| Compound | Space group | System | Functional | Volume [Å3/atom] | measured |
|---|---|---|---|---|---|
| BC2As | Pmm2 | -1% biaxial strain parallel to (100) | PBEsol | 9.0 | - |
| B2NP | P3m1 | uniaxially strained by +1% along [1-100] | GFN1-xTB (tight binding) | 9.0 | - |
| BaCO3 | C2/m | - | LDA | 14.8 | BaCO3 (Pnma): volume 15.23 Å³/atom (diffraction) |
| Ta3NbO10 | Pm | -1.2% biaxial strain parallel to (010) | SevenNet-l3i5 (machine-learned potential) | 13.9 | - |